V-Mo compound V3Mo4 (space group I4/mmm); DFT (PBEsol); formation energy per atom -0.13 eV/atom
Nb-Co-Ni-Cu compound NbCoNiCu (space group Pmmm); DFT (PBEsol); formation energy per atom -0.04 eV/atom
In7P4As3 (space group R3m), R3m order with 43% unlike pairs; r²SCAN+rVV10 (remark: doubtful: it includes the strain energy of another functional's geometry); formation energy per atom -0.35 eV/atom
CoNi4Ag3 (space group Cmmm); PET-OMat-S (machine-learned potential); formation energy per atom 0.29 eV/atom
Co3PdNi2 (space group P2/m); r²SCAN+rVV10; formation energy per atom 0.03 eV/atom
HgSn4Se5 (space group R-3m); DFT (PBEsol); formation energy per atom -0.37 eV/atom
strontium calcium hafnium oxide (SrCaHf2O6) (space group P4/mmm); DFT (PBEsol); formation energy per atom -3.41 eV/atom
rubidium silver mercury selenide (RbAgHgSe2) (space group I-4m2); DFT (PBEsol); formation energy per atom -0.49 eV/atom
Ru3CoCu6Al2 (space group Cm); optPBE-vdW (remark: doubtful: it includes the strain energy of another functional's geometry); formation energy per atom -0.01 eV/atom
magnesium chromium manganese boride (MgCrMn2B4) (space group Pmmm); DFT (PBEsol); formation energy per atom -0.41 eV/atom
tantalum niobium silicide (TaNb2Si6) (space group I2_12_12_1), I212121 ordering, 33% unlike pairs; r2SCAN meta-GGA; formation energy per atom -0.51 eV/atom
bismuth oxyselenide (space group I4/mmm); PBEsol+D3(BJ) (remark: doubtful: it includes the strain energy of another functional's geometry); formation energy per atom -1.08 eV/atom; vs measured: formation enthalpy -438 kJ/mol (give or take 0.035, at 298 K, from decomposition pressures)
barium gallium silicide (Ba3Ga4Si2) (space group C2/m); DFT (PBEsol); formation energy per atom -0.49 eV/atom
Sr-Pd-Cu compound SrPd3Cu2 (space group P6/mmm); r2SCAN meta-GGA; formation energy per atom -0.40 eV/atom
zirconium titanium gallium oxide (ZrTi5Ga2O2) (space group Amm2); r²SCAN+D3(BJ)-ATM; formation energy per atom -1.48 eV/atom
CsCl-type NiHf; DFT-LDA; formation energy per atom -0.43 eV/atom; vs measured: NiHf (Cmcm): formation enthalpy -96.7 kJ/mol (by direct synthesis calorimetry)
LaAgAuGa2 (space group P4/nmm); DFT (PBEsol); formation energy per atom -0.55 eV/atom
TiZr3Co4 (space group Pmmm); SCAN (remark: doubtful: it includes the strain energy of another functional's geometry); formation energy per atom -0.24 eV/atom
BaInSn4 (space group Immm); SCAN+rVV10; formation energy per atom -0.38 eV/atom
Ga5Al3N5As3 (space group Pm); DFT (PBEsol); formation energy per atom -0.06 eV/atom
Mn-Ir-Sn compound MnIr2Sn4 (space group R-3m); vdW-DF-cx (remark: not the ground state); formation energy per atom -0.10 eV/atom
HfWSi2C4 (space group P3m1), P3m1 ordering, 10% unlike pairs; PET-OMAD-S (machine-learned potential); formation energy per atom 0.08 eV/atom
potassium rubidium copper carbide (KRbCu2C4) (space group P4/mmm); r2SCAN meta-GGA; formation energy per atom 0.18 eV/atom
strontium zinc indium germanide (SrZn2InGe) (space group I4mm); DFT (PBEsol); formation energy per atom -0.34 eV/atom
MoTiGaC (space group P-3m1); DFT (PBEsol); formation energy per atom -0.54 eV/atom
InGaB2N4 (space group I-42m); MACE-MPA-0 (machine-learned potential); formation energy per atom -0.23 eV/atom
PbSi6C3Ge4 (space group R3m); PET-MAD-S 1.6 (machine-learned potential); formation energy per atom 0.40 eV/atom
RhBO3 (space group R-3c); HSE06 hybrid DFT (remark: doubtful: it includes the strain energy of another functional's geometry); formation energy per atom -1.78 eV/atom
Sc4AsSe3 (space group Cmmm); DFT-LDA (remark: doubtful: it includes the strain energy of another functional's geometry); formation energy per atom -1.67 eV/atom
indium bismuth arsenide (In2BiAs) (space group P-4m2); r2SCAN meta-GGA; formation energy per atom -0.19 eV/atom
hafnium tantalum oxide (HfTaO4) (space group C2/m); r2SCAN meta-GGA; formation energy per atom -3.26 eV/atom
Hf5C4O (space group R-3m); r2SCAN meta-GGA; formation energy per atom -1.46 eV/atom